Computed values

CuW3TeI5 in P-1 / r2SCAN+rVV10 / density ρ 7.76 g/cc / signed distance to the hull of all other phases (positive above) 27 meV per atom / atomization energy per atom 4.07 eV atom⁻¹
BeGaAsTe in No. 1, gap: HSE06, wavelength: 589, thickness: 500 / an independent-particle absorption spectrum (r2SCAN, shifted to HSE06's gap) / theoretical absorption onset offset E_onset − E_g 0.34 eV / spread of the absorption onset energy E_onset between polarisations 0.28 eV / absorption coefficient at 589 nm 0.00 per μm / maximum theoretical power conversion efficiency (PCE) of a solar absorber layer 500 nm thick 13.7 % / index of refraction at 589 nm 3.29 / birefringence Δn at 589 nm 0.066
NiTa4Se3 in No. 26 / r2SCAN+rVV10 / formation energy per atom -0.5 eV atom⁻¹
Co4PtP in No. 156 / r2SCAN / theoretical bandgap energy 0.0 eV
Sb2Se2S in No. 62 / HSEsol / theoretical bandgap energy 1.6 eV [experiment: Sb2Se2S (alloy, Pnma): band gap 1.25 eV (nanostructure, optical absorption)]
KLu2PS2 in No. 166 / r2SCAN+rVV10 / theoretical bandgap energy 1.0 eV
BeW3N6 in No. 6 / r2SCAN / incompressibility 327 GPa
Ba2HoCu3O6 in No. 123 / HSE06 (remark: 4f levels left out) / theoretical E_g^dir 3.02 eV
MnNbO4 in No. 12 / r2SCAN+U / formation energy per atom -2.6 eV atom⁻¹
LiCuO2 in P3m1 / r2SCAN (remark: the magnetic order is undecided) / maximum local magnetic moment 1.01 Bohr magnetons / μ_0M_s 0.00 T / abs(P(E_F)) 100 % / E(lowest non-FM order) − E(FM) -10 meV per magnetic atom
Ti4Ta5C8O2 in No. 164 / r2SCAN+rVV10 / atomic volume 11 Å3/atom
CsCuCdS2 in No. 67 / r2SCAN+rVV10 / theoretical bandgap energy 2.4 eV
FeGeVO5 in No. 15 / r2SCAN+U / total magnetic moment per atom 0.4 μB/atom
Sr2CoO3Cl in No. 107 / HSE06 / formation energy per atom -2.3 eV atom⁻¹
LiBaVO4 in No. 173 / PBE / atomic volume 16 Å3/atom
YMgNi4 in No. 216 / PBE / atomic volume 14 Å3/atom
Mn2Co3NiSi2 in P42/mcm / r2SCAN / atomic volume 11 Å3/atom
BaNiGe in No. 62 / r2SCAN / total magnetic moment per atom 0.0 μB/atom
Na3Rh7B6 in No. 22 / r2SCAN / density ρ 6.60 g/cc / atomization energy per atom 5.26 eV atom⁻¹ / DOS at E_F 0.22 per eV per atom
rocksalt CoO in No. 225 / r2SCAN+U fit to orders / magnon bandwidth W from a fit to the energies of magnetic configurations 68 meV / Weiss temperature θ from a fit to spin-configuration energies -198 K / magnon velocity v_m by energy-mapping analysis 19.7 km/s / Néel temperature in the mean-field approximation from a fit to the energies of magnetic configurations 351 K [experiment: Curie-Weiss temperature -330 K (MgO type)]
Mn2TiO4 in No. 70 / r2SCAN+U / atomic volume 12 Å3/atom [experiment: Mn2TiO4 (Fd-3m): volume 11.67 Å³/atom (diffraction)]
K2CrAs2 in No. 63 / r2SCAN / formation energy per atom -0.5 eV atom⁻¹
Ra2BiCoO6 in Cm / r2SCAN+U / atomic volume 16 Å3/atom
CoI2 in No. 122 / r2SCAN+rVV10 fit to orders, mean field / Néel temperature in the mean-field approximation from a fit to the energies of magnetic configurations 212 K